DFT results

Formula  Space group  Case  Method  Remark  Result  expt.
Zn2SiO4 phase II  -  neutral vacancy on the zinc sublattice, 28 atoms per supercell  GGA-PBEsol  -  largest atomic spin magnetic moment 0.181 μ_B  -
NiCoGeSi3  #160  -  GGA-PBEsol  -  cell volume per atom 13.3 Å³ per atom  -
CdZnMg4O6  #6  neutral vacancy on the oxygen sublattice (next to 5 Mg and 1 Zn), 24 atoms per supercell  B3LYP  -  calculated largest gap near EF 2.975 eV; calculated E_LUMO − E_HOMO 2.975 eV  -
(100) MoTa surface  #65  slab thickness = 11.2 Å  GGA-PBE  doubtful: it includes the strain energy of another functional's geometry  surface energy 3.24 J/m2  -
Nb3BaO6  #8  neutral vacancy on the oxygen sublattice, pure-element reservoirs, 30-atom supercell  LDA  doubtful: it includes the strain energy of another functional's geometry  E_form 5.92 eV  -
Pb2SeTe  R-3m  (11-20) surface, 4.5 Å film  GGA-PBE  -  ionization potential (IP) 4.81 eV  -
ZrTa4C5  C2/m  Ti substituting for Ta (site 2 of 2), 1 in 12  GGA-PBE  doubtful: it includes the strain energy of another functional's geometry  substitution energy E_sub -0.77 eV  -
(100) ZrHfN surface  #31  slab thickness = 4.9 Å  GGA-PBE  -  workfunction 3.44 eV  -
AlInN2  #156  cadmium substituting for indium (site 3 of 3), doped with 16.7% cadmium  GGA-PBE  doubtful  M_tot per cell 0.103 μ_B; largest atomic spin magnetic moment 0.117 μ_B  -
(010) TaTiSiGe surface  #8  slab thickness = 5.3 Å  GGA-PBE  -  workfunction 4.31 eV  -
PbBr2  #186  2D sheet, 2 monolayers  HSE03  -  ionization potential (IP) 7.55 eV  -
zinc-blende AlP  #216  neutral vacancy on the phosphorus sublattice, 54 atoms per supercell  GGA-PBE  doubtful  calculated largest gap near EF 1.130 eV  undoped AlP (F-43m): band gap = 2.45 eV (300 K, indirect absorption edge)
Nb3TaC4  #187  hafnium substituting for niobium (site 2 of 2), substituted fraction x = 1/12  GGA-PBEsol  -  cell length a 3.687 angstrom; lattice constant c 8.822 angstrom; average bond length at the dopant site (5 nearest neighbors) 2.202 angstrom; ΔV/V (per-atom volumes) 0.669 %  -
(11-20) MoNbN2 surface  #156  slab thickness = 5.8 Å  GGA-PBE  -  surface energy 2.39 J/m2  -
Ga3Al5Te4Se4  -  2D sheet  GGA-PBE  doubtful: it includes the strain energy of another functional's geometry  enthalpy of mixing from the two-dimensional end members Ga2TeSe and Al2TeSe of the same structure type -17.80 meV atom⁻¹  -
Ge4Si  #2  neutral silicon on the germanium site (site 4 of 4), 30 atoms per supercell  B3LYP  -  calculated largest gap near EF 1.403 eV; calculated E_LUMO − E_HOMO 1.403 eV  undoped Ge0.8Si0.2 (alloy, Fd-3m): band gap = 0.86 eV (single crystal)
VNb  #65  -  GGA-PBE  -  density of electronic states g(E) within roughly 0.2 eV on either side of the Fermi level 1.597 states/eV per atom; Fermi-surface average of vF 3.997 10⁵ m/s  -
2H-WTe2  #194  2D sheet, 1-layer  LDA  -  formation energy from the elements -0.07 eV atom⁻¹  -
Mn2SbBi  #187  -  SevenNet-0 (machine-learned potential)  without LO-TO splitting  top zone-centre optical mode 213 cm-1  -
CdMgS2O8  #38  -  r²SCAN+D4  doubtful  directional harmonic mean hole mass ⟨1/mh*⟩⁻¹ 2.949 m₀  -
Sb2S3  #166  2D sheet, 2 monolayers  r²SCAN+D3(BJ)  -  CBM effective mass 0.16 m₀  -
natisite-type TiLi2SiO5  -  neutral lithium on the titanium site, 36 atoms per supercell  rSCAN  -  M_tot per cell 3 μ_B; largest atomic spin magnetic moment 1.109 μ_B  -
(10-10) NbSiC2 surface  #186  slab thickness = 13.7 Å  r²SCAN  -  workfunction 3.88 eV  -
Mg5Ge  #155  zinc substituting for magnesium (next to 3 Ge and 9 Mg), substituted fraction x = 1/20  RPBE  doubtful: it includes the strain energy of another functional's geometry  substitution energy E_sub 0.02 eV  -